Simulation summary

Crystal, Space group, Case, measured, Theory, Remark, Magnetic moment [μB per atom]
CaCu5-type LaCo₅, P6/mmm, +1% [11̄00] uniaxial strain, "unstrained LaCo5 (CaCu5 type, P6/mmm): saturation moment per atom 1.18 μB", DFT-LDA, -, 1.08
tetragonal Ni₃O₄, I4₁/amd, cell parameters taken from Mn₃O₄, -, DFT-LDA, doubtful: it relaxed to a cell whose proportions differ from the given one's by over 8%, 0.01
CsMnPtF5, Imma, -, -, r2SCAN meta-GGA, -, 0.00
trigonal KMgNiO₆I, P312, +3.6% equibiaxial strain in (0001), -, HSEsol, -, 0.20
tetragonal Ag₂CdVF₈, I4̄, -, -, PBE+U, -, 0.08
trigonal Fe₆SnGe₂Si₃, P3m1, +3.6% [0001] uniaxial strain, -, GGA-PBE, -, 0.60
cubic CoW₃, Fm3̄m, -, -, GGA-PBE, -, 0.34
beta-Fe2PO5, I41/amd, -1% uniaxial strain along [110], -, GGA-PBEsol, -, 0.00
Mn2Sb2O5, P-3m1, at 3 GPa, -, rev-vdW-DF2, -, 1.11
TiNbO4, I-4m2, +1.2% biaxial strain in the (001) plane, -, GGA-PBE, -, 0.10
Mn2HgPb, P4/mmm, -, -, GGA-PBE, not the ground state, 1.95
trigonal PdFe₂Co, P3m1, -, -, GGA-PBE, -, 1.84
monoclinic Pt₂RuIrSi₄, Pm, at 12 GPa, -, PW91, -, 0.00
monoclinic TiRuO₄, P2₁/c, "+3.38% shear, axes [001] and [010]", -, TPSS, -, 0.18
kappa-Fe₃AlC, -, -, -, GGA-PBEsol, -, 0.58
FeIr2Sn7, Fmm2, -, -, GGA-PBE, -, 0.00
monoclinic TaRuO₄, P2₁/c, -, -, GGA-PBEsol, -, 0.10
rutile molybdenum dioxide, P4₂/mnm, "P = 5 GPa, relaxed from Pnnm", -, GGA-PBE, -, 0.66
hexagonal Ru₄GeSi, P6̄m2, -, -, AM05, -, 0.20
rhombohedral bismuth ferrite, -, +1.2% equibiaxial strain in (0001), "BiFeO3 (perovskite): saturation moment per atom 0.01 μB (in a saturating field, 5 K, weak ferromagnetism of canted antiferromagnet, epitaxial film, SQUID magnetometry)", mBJ, -, 0.00
tetragonal TiVO₄, I4̄m2, +0.5% [001] uniaxial strain, -, PBE+U, -, 0.17
monoclinic Ge₂Mn₃O₈, P2₁/c, -, -, PBE+U, -, 1.00
SrRuO3, I4/mcm, +2% uniaxial strain along [110], "unstrained SrRuO3 (orthorhombic perovskite, Pnma): saturation moment per atom 0.32 μB (single crystal, magnetization)", PW91, -, 0.38
tetragonal CaRuO₂Se, P4/mmm, at 15 GPa, -, GGA-PBE, doubtful, 0.08